First-principles data

With DFT-PBE, we obtain for a (11-20) slab of CaAl₂Ge₂ [P-3m1] (slab thickness = 8.4 Å) an E_surf of 0.76 J m⁻².

Experimentally, BN (cubic, F-43m) has an electron affinity of -0.3 eV. Calculations on a sheet of BN [Fmm2] (2 layers) with DFT (LDA) yield an electron affinity χ of 2.07 eV.

With DFT-PBEsol, we obtain for CoAlO₃ [R-3] a cell parameter a of 4.786 Å and a c-axis lattice parameter of 12.86 Å.

With optB86b-vdW, we obtain for a neutral Ga-on-Cd antisite in defect chalcopyrite CdGa2Se4 [I-4] (under +3% of biaxial strain in the (001) plane, 35-atom cell, from the pure elements) (remark: doubtful: it includes the strain energy of another functional's geometry) a formation energy E_f of 0.91 eV.

With MACE-MPA-0 (machine-learned potential), we obtain for a neutral Li vacancy (next to 1 As, 4 Li and 3 Sb) in Li6SbAs [R-3m] (32-atom cell, from the pure elements) a formation energy E_f of 0.62 eV.

Calculations on a (11-20) slab of RuNi [R-3m] (slab thickness = 6.6 Å) with DFT-PBE yield a mean nearest-neighbor separation of 2.487 Å, a height difference between the highest and lowest nuclei in the film of 4.994 Å and a shortest interatomic contact of 2.459 Å.

Calculations on a neutral native N interstitial (Nᵢ) in In₃AlN₄ [P3m1] (32 atoms per supercell) with DFT (LDA) yield a total spin moment m_s of the cell of 1.062 μ_B and a maximum local spin moment of 0.537 μ_B.

Calculations on TiTaSi₂ [Immm] with PET-OMat-S (machine-learned potential) yield a wavenumber of the lowest-lying optical phonon at the Brillouin zone centre (negative if imaginary) of 51.70 cm⁻¹.

Calculations on the (001) surface of reidite (ZrSiO4) [I41/a] (7.8 Å film) with DFT-PBE yield an E_vac − E_VBM of 7.41 eV.

Calculations on a nanosheet of NiGa₂S₄ with LDA+U yield an electron affinity χ of 4.08 eV.

Calculations on K₂BrCl [P4/mmm] with DFT-PBE yield a theoretical E_gap of 4.23 eV.

With DFT-PBE, we obtain for a (11-20) slab of Sn₄GeSeTe₄ [R3m] (slab thickness = 4.4 Å) an E_vac − E_VBM of 4.63 eV.

With MACE-MPA-0 (machine-learned potential), we obtain for a (0 1 0) slab of FeNiB₂ [P2₁/m] (slab thickness = 7.5 Å) an E_surf of 2.57 J m⁻².

With MACE-MPA-0 (machine-learned potential), we obtain for CoNiB₂ [C2/m] a G_Hill of 113.6 GPa and a Hill-averaged Young's modulus of 296.7 GPa.

When bulk SnSe2 (CdI2 type, P-3m1) is measured, the smallest direct gap is 1.97 eV (single crystal, 77 K, allowed direct transitions, optical absorption edge). Calculations on a nanosheet of CdI2-type SnSe₂ (4-layer-thick film) with RPBE+D3 yield a theoretical lowest direct bandgap of 0.952 eV.

Calculations on a (1 0 0) slab of WRuO₄ [Cmmm] (slab thickness = 10.1 Å) with DFT-PBEsol yield a mean nearest-neighbor separation of 1.922 Å, a height difference between the highest and lowest nuclei in the film of 9.759 Å and a shortest interatomic contact of 1.802 Å.

With DFT-PBE, we obtain for Ru substituting for Ta in K2TaNbO6 [P4mm] (1 in 4) (remark: doubtful) a maximum local spin moment of 1.760 μ_B.

Experiment gives CaCO3 (R-3c) a volume of 12.26 Å³/atom (diffraction). Calculations on calcite CaCO3 [R-3c] with PBE+D3(BJ) yield an average volume per atom of 12.4 Å3/atom.

With DFT-PBE, we obtain for a neutral Rb vacancy (site 2 of 2) in Rb2Sn2O3 [R-3m] (28-atom cell) a mean outward displacement of first-shell atoms from the defect site of 0.183 Å and a maximum atomic displacement in the host lattice of 0.190 Å.

With r²SCAN+D3(BJ), we obtain for a (0 1 0) slab of In₃AlGa₂P₃As₃ [Cm] (slab thickness = 6.1 Å) a theoretical lowest direct bandgap of 0.745 eV.

With DFT (LDA), we obtain for RuPt₃ [Imm2] (remark: doubtful: it includes the strain energy of another functional's geometry) an enthalpy of mixing ΔH_mix with respect to pure P63/mmc ruthenium and P63/mmc platinum of 52.36 meV per atom.

With SevenNet-l3i5 (machine-learned potential), we obtain for Hf2TeSO10 [Pmc21] an E_form of -2.05 eV atom⁻¹.

With DFT-PBEsol, we obtain for the (11-20) surface of GaAlPSb [R3m] (6.2 Å film) (remark: doubtful: it includes the strain energy of another functional's geometry) an E_surf of 0.70 J m⁻².

Calculations on a nanosheet of CdCl₂ [R-3m] (2-layer-thick film) with r²SCAN+D3(BJ) yield a cleavage energy E_cl of 0.20 J m⁻².

With LAK, we obtain for a neutral vacant B site (Va_B) in BP [P6₃/mmc] (48 atoms per supercell) a total spin moment m_s of the cell of 3 μ_B and a maximum local spin moment of 0.402 μ_B.

With DFT-PBEsol, we obtain for a neutral interstitial N atom (Nᵢ) in rhombohedral Sb (-2% biaxial (0001) strain, 32-atom supercell, elemental reference states) a formation energy E_f of 1.75 eV.

With DFT-PBEsol, we obtain for a Cd-for-Al substitution (Cd_Al) in GaAlP₂ [R3m] (1/7 substitution) a cell parameter a of 3.841 Å, a c-axis lattice parameter of 19.50 Å, an average nearest-neighbor distance at the 4-coordinate dopant site of 2.511 Å and a change in average atomic volume of 1.039 %.

Calculations on Ba substituting for Eu in EuCd2As2 [P-3m1] (1 in 6) with DFT-r2SCAN (remark: doubtful: it includes the strain energy of another functional's geometry) yield a substitutional energy of 0.06 eV.

Calculations on a nanosheet of WMo₂S₆ [Cm] (2-layer-thick film) with DFT-HSE06 yield a theoretical E_gap of 1.72 eV.

With DFT (LDA), we obtain for Nb₃CN₂ [C2/m] a DOS within ~0.4 eV of E_F of 0.405 states/eV per atom.

As measured, bulk LaNiBN (P4/nmm) has a band gap of 0 eV (a metal, no gap). With DFT-r2SCAN, we obtain for a (0 0 1) slab of LaNiBN [P4/nmm] (slab thickness = 14.9 Å) a theoretical E_gap of 0.00 eV.

With DFT-PBEsol, we obtain for Bi substituting for Ta in a sheet of TaS2 (under +4% of biaxial strain in its plane, 1 in 12) (remark: doubtful: it includes the strain energy of another functional's geometry) a substitutional energy of 2.29 eV.